Calculated properties

| Formula | Symmetry | Case | experimental value | Functional | Remark | Result |
|---|---|---|---|---|---|---|
| manganese arsenide (MnAs) | P63/mmc | - | MnAs (Pnma): volume 16.73 Å³/atom (diffraction) | DFT (PBEsol) | - | volume per atom 15 Å3/atom |
| HfAg | P4/nmm | - | - | LAK | - | mean density of states in a window of roughly ±0.2 eV centred on EF 0.541 states/eV per atom; average band velocity magnitude at EF 4.400 10⁵ m/s |
| VIr2TaO8 | Cmm2 | - | - | DFT (r2SCAN) | - | volumetric mass density 9.521 g/cm^3; average nearest-neighbor distance ⟨dNN⟩ 1.931 angstrom; a-axis length 6.585 angstrom; lattice parameter b 6.675 angstrom; c lattice constant 5.907 angstrom; mean distance d_avg of the 6 nearest atoms from the Ir site 2.029 angstrom |
| CdSnBr4 | P4/nmm | - | - | HSE06@PBE | - | theoretical direct band gap 1.372 eV |
| wurtzite InN | P63mc | - | band gap 0.7 eV (300 K, direct) | HSEsol | - | theoretical band-gap energy 0.7 eV |
| SrCaSn2O6 | Fm-3m | under 5 GPa | - | HSE06@PBE | - | theoretical direct band gap 3.715 eV |
| Sr2NCl | R-3m | -1.5% biaxial strain in the (0001) plane | - | PET-MAD-S 1.6 (machine-learned potential) | without LO-TO splitting | ω_max(Γ) 404 cm-1 |
| TlGaSeTe | Fmmm | - | - | DFT (PBE) | - | volume per atom 30 Å3/atom |
| PdCuSn2 | P-3m1 | - | - | SevenNet-0 (machine-learned potential) | - | elastic constant C44 30.28 GPa; Voigt-Reuss-Hill Poisson ratio ν_VRH 0.420 |
| Sc2Pt8GaSb | R3m | - | - | r2SCAN+rVV10 | - | mean density of states in a window of roughly ±0.4 eV centred on EF 0.419 states/eV per atom |
| ordered Hf0.25Zr0.75O2 | I-42m | - | - | DFT (PBE) | doubtful | hole effective mass mh* harmonically averaged over directions 1.562 m_0 |
| Ag2InSn | Cmmm | - | - | r2SCAN+rVV10 | doubtful | mean density of states in a window of roughly ±0.2 eV centred on EF 0.279 states/eV per atom |